DFT results

- Ti2Co2RhIrAl2 (P-4m2): r2SCAN meta-GGA volume per atom 13.4 Å3/atom
- hexagonal YPd3Zn2 (No. 191): r2SCAN meta-GGA main component Vzz of the EFG tensor at Zn -5.99 ×10²¹ V/m², (Vxx − Vyy)/Vzz at the Zn site 0.00, Zn NQCC (absolute value) 17.7 MHz, highest nuclear quadrupole resonance frequency of zinc 5.30 MHz
- La2InAl (Imm2): r2SCAN meta-GGA plasma energy ħω_p 3.58 eV, Fermi velocity vF (rms) 5.85 ×10⁵ m/s, ρλ 23.2 ×10⁻¹⁶ Ω m², lowest Drude plasma frequency 3.36 eV, maximum plasma energy ħω_p 3.86 eV, ρλ along the most favorable axis 22.4 ×10⁻¹⁶ Ω m²
- C4H10Cl2N2NiO2 (P21/c): r2SCAN+rVV10 volume per atom 11.0 Å3/atom; vs experimental value: volume = 11.57 Å³/atom (150 K, diffraction)
- orthorhombic VNiP (No. 62): r2SCAN meta-GGA elastic constant C11 309 GPa, elastic constant C12 116 GPa, elastic constant C13 111 GPa, elastic constant C22 266 GPa, elastic constant C23 131 GPa, elastic constant C33 345 GPa
- NdPdScTe3 (P21/m): r2SCAN+rVV10 n(Nd 5d) per atom summed over filled states 2.1, n(Pd 4d) per atom summed over filled states 9.4, DOS-weighted average of E − EF over occupied Pd 4d states -2.70 eV, n(Sc 3d) per atom summed over filled states 1.8, DOS-weighted average of E − EF over occupied Sc 3d states -2.78 eV, n(Te 5s) per atom summed over filled states 1.7
- orthorhombic Pd3Ag4Au (No. 71): r2SCAN meta-GGA volume per atom 16.4 Å3/atom
- CsBeUSe3 (Cmcm): r2SCAN+rVV10 conduction-band effective mass along a 0.16 m_e, electron m* (∥ b) 1.4 m_e, electron effective mass along the c axis 3.9 m_e
- tetragonal ZrRh3Al2 (No. 123): r2SCAN meta-GGA Rh–Al nearest-neighbor distance 2.57 Å, Zr–Rh nearest-neighbor distance 2.86 Å
- hexagonal MoMnGaC (No. 187): r2SCAN meta-GGA mean Bader atomic volume of molybdenum 13.7 Å³, mean Bader atomic volume of manganese 10.0 Å³, mean Bader atomic volume of gallium 16.3 Å³, mean Bader atomic volume of carbon 9.4 Å³
- Rb2W2O3(O2)4·3H2O (P-1): r2SCAN meta-GGA calculated smallest direct gap 3.56 eV, calculated energy gap including spin-orbit interaction 3.47 eV
- trigonal Ti4Sn2CO (No. 164): r2SCAN meta-GGA unscreened intraband plasma energy 4.63 eV, smallest eigenvalue of the unscreened plasma frequency tensor 3.02 eV, lowest plasmon energy ħω_pl 15.71 eV, LSPR quality factor −ε′/ε″ (λ = 633 nm) 0.03, solar absorptivity of the opaque material 42 %, visible transmittance T_vis at a film thickness of 10 nm 26 %
- Y2CoNiC (P4/mmm): r2SCAN meta-GGA (remark: metallic, and in good metals electrons carry most of the heat) K/G 1.93, longitudinal elastic wave velocity (vl) 5.68 km/s, transverse sound velocity 3.14 km/s, average speed of sound 3.50 km/s, θ_Debye 404 K, lower limit of lattice thermal conductivity 1.0 W/(m·K)
- monoclinic C4H13Cl2N5O2 (No. 15): r2SCAN+rVV10 shear modulus of elasticity 5.3 GPa, Young modulus 14.4 GPa, Poisson's ratio 0.36, mass per unit volume 1.55 g cm⁻³, bulk modulus (K) 14.2 GPa, A^U 16
- rhombohedral VWCrRh9 (No. 160): r2SCAN meta-GGA N(EF) including spin-orbit coupling 0.72 per eV per atom, cohesive energy with SOC 5.52 eV atom⁻¹
- Tl2BaCaCl6 (P21/c): r2SCAN+rVV10 enthalpy of formation -2.19 eV atom⁻¹